DFT results

At the r2SCAN+rVV10 shifted to the HSE06 gap level, GdIrI6 in C2 shows a refractive index at long wavelengths of 2.34, an electronic permittivity of 5.49, a refractive index at 589 nm of 2.53, a birefringence at long wavelengths of 0.073, a birefringence at 589 nm of 0.109 and an onset of direct absorption at 1 per μm of 2.77 eV.
According to r2SCAN+rVV10, As$_{3}$Se$_{4}$ in C2/m has a mean interband ε2 from 800 to 2500 nm of 40.
According to r2SCAN+rVV10, ScCl$_{5}$ in P2/m has a hole density of states mass of 23 m_e, an effective density of valence states at 300 K of 2.7e+21 per cm³ and a distance to the next valence band of 0.00 eV.
At the DFT (r2SCAN) level, Dy$_{2}$Re$_{3}$Si$_{5}$ in P4/mnc shows a plasma frequency of 1.99 eV, a rms Fermi velocity of 2.64 ×10⁵ m/s, a resistivity times mean free path of 35.7 ×10⁻¹⁶ Ω m², a lowest plasma frequency of 1.23 eV, a highest plasma frequency of 2.98 eV and a resistivity times mean free path along best axis of 17.3 ×10⁻¹⁶ Ω m².
According to DFT (r2SCAN), Y$_{5}$Ag in P4/mmm has a resistivity times mean free path along worst axis of 70.4 ×10⁻¹⁶ Ω m² and a spin polarisation of current of -13 %.
According to GW (G0W0 from r2SCAN), Rb$_{2}$LiVO$_{4}$ in Cmc2$_{1}$ has a computed least direct gap of 6.95 eV, a quasiparticle weight at valence top of 0.76, a quasiparticle weight at conduction bottom of 0.76, a computed band gap with spin-orbit coupling of 6.95 eV and a computed least direct gap with spin-orbit coupling of 6.95 eV. In experiments on it, the optical gap is 3.8 eV (at an unstated temperature, by diffuse reflectance, on a polycrystalline sample).
According to r2SCAN+U, Sr$_{5}$Ti$_{5}$O$_{13}$ in P$\bar{1}$ has an elastic constant (C44) of 64.2 GPa, an elastic constant (C55) of 73.9 GPa, an elastic constant (C66) of 77.5 GPa, an elastic constant (C14) of -9.1 GPa, an elastic constant (C15) of -22.6 GPa and an elastic constant (C16) of 23.8 GPa.
According to DFT (r2SCAN), Sr3Al2VO9 in P-3m1 has a net moment of 0.00 μB/atom.
At the r2SCAN+U level, PbCd2NpO6 in R3 shows a volume of 15.1 Å³/atom.
According to DFT (r2SCAN), K7SrBi2B15O30 in R32 has a volume of 14.4 Å³/atom. In experiments on it, the volume is 14.09 Å³/atom (296 K, diffraction).
At the r2SCAN+rVV10 level, Ba$_{2}$CdS$_{3}$ in Pnma shows a distance to the next valence band of 0.00 eV.
According to r2SCAN+rVV10, Ba$_{2}$HI$_{2}$F in P$\bar{4}$m2 has an energy above hull of 0.0 meV/atom, a cohesive energy of 4.12 eV/atom, a density of 5.35 g/cm³ and a formation energy with spin-orbit coupling of -2.346 eV/atom.
According to r2SCAN+rVV10, SrCa$_{2}$AsCl$_{3}$ in P4/mmm has a nearest neighbours (Ca–As) of 2.89 Å, a nearest neighbours (Ca–Cl) of 2.89 Å and a nearest neighbours (Sr–Cl) of 2.89 Å.
According to DFT (r2SCAN), Mg$_{2}$Ag$_{3}$ in I4/mmm has an absorption of a small sphere in water (400 to 700 nm) of 20 μm²/μm³ and an absorption of a small sphere in water (700 to 1350 nm) of 1.3 μm²/μm³.
According to DFT (r2SCAN), YAg$_{5}$ in F$\bar{4}$3m has a colour CIELAB (L*) of 83, a colour CIELAB (a*) of 0.00, a colour CIELAB (b*) of 10 and a colour CIELAB (C*) of 10.
At the DFT (r2SCAN) level, La5Ru2Ir in I4/mcm shows an interband ε2 (0.5 eV) of 79, an interband ε2 (0.75 eV) of 59, an interband ε2 (1 eV) of 46, an interband ε2 (1.25 eV) of 39, an interband ε2 (1.5 eV) of 36 and an interband ε2 (2 eV) of 26.